PbSi$_3$C$_2$Ge$_2$ (P3m1)
functional: GFN1-xTB (tight binding)
density of states within about 0.2 eV of the Fermi level: 0.211 states/eV per atom
shear modulus (Hill average): 23.85 GPa
Young's modulus (Hill average): 65.71 GPa
elastic constant C11: 184.5 GPa
elastic constant C12: 109.1 GPa
elastic constant C13: 28.84 GPa

Be$_3$CS (P3m1), (0001) in-plane biaxial strain of -1.2%
functional: PBE+D3(BJ)
lowest optical phonon at the zone centre (negative if imaginary): 135.5 cm⁻¹
mean electronic relative permittivity: 8.594

Pt2SSe3 (C2/m)
functional: r²SCAN+rVV10
density of states within about 0.4 eV of the Fermi level: 0.177 states/eV per atom

8H-SiC
functional: PBEsol
lowest optical phonon at the zone centre (negative if imaginary): 109.3 cm⁻¹
mean electronic relative permittivity: 7.165
observed: SiC (phase not stated): electronic permittivity 6.7 (table mostly at 300 K)

Zr$_2$Ti$_2$NbN$_5$ (C2/m), (001) plane strained biaxially by -3%, remaining dimensions unchanged
functional: PBEsol
density of states within about 0.2 eV of the Fermi level: 0.362 states/eV per atom
energy relative to the unstrained cell: 44.50 meV/atom
mean in-plane stress, positive in tension: -24.16 GPa

SiTi (Fm$\bar{3}$m)
functional: PBEsol
remark: without LO-TO splitting
highest zone-center phonon frequency: 409 cm⁻¹

Co$_2$RuSi$_6$ (Immm)
functional: PBE
density: 5.263 g/cm³
mean distance to the nearest neighbour: 2.339 Å
lattice constant a: 3.811 Å
lattice constant b: 5.647 Å
lattice constant c: 11.36 Å
mean distance from the Ru site to its 8 nearest neighbours: 2.453 Å

La$_2$MnFeO$_6$ (Fm$\bar{3}$m)
functional: PBE
remark: doubtful
calculated band gap: 0.00 eV

Mg$_4$SnSiO$_8$ (P3m1)
functional: PBEsol
elastic constant C13: 62.49 GPa
elastic constant C33: 304.3 GPa
elastic constant C44: 38.92 GPa
Poisson's ratio (Hill average): 0.335
longitudinal speed of sound in a polycrystal: 6.445 km/s
transverse speed of sound in a polycrystal: 3.208 km/s

NbAs (P63/mmc)
functional: PBE
volume: 18.0 Å³ per atom
observed: NbAs (I41md): volume 17.39 Å³/atom (diffraction)

NiAs-type NiS, (0001) in-plane biaxial strain of +1.2%
functional: r2SCAN
density of states within about 0.2 eV of the Fermi level: 0.633 states/eV per atom
mean Fermi velocity: 3.521 10⁵ m/s
energy relative to the unstrained cell: 2.568 meV/atom
mean in-plane stress, positive in tension: 2.824 GPa

ordered Hf$_{0.25}$Zr$_{0.75}$O$_2$ (C2/m)
functional: r2SCAN
calculated band gap: 4.11 eV

NiPd (P$\bar{6}$m2)
functional: EAM (force field)
volume: 13.3 Å³ per atom

K$_2$HF (P4/mmm), (110) in-plane biaxial strain of +1%
functional: PBEsol
calculated smallest direct gap: 3.933 eV

ScAlNb2O8 (C222), +2.4% biaxial strain in the (010) plane
functional: PBEsol
remark: doubtful
mean electron effective mass: 0.48 electron masses

Ni$_2$Al (P$\bar{3}$m1), uniaxial [11$\bar{2}$0] strain of +4.5%, laterally clamped
functional: EAM (force field)
energy relative to the unstrained cell: 20.14 meV/atom
uniaxial stress, positive in tension: 12.35 GPa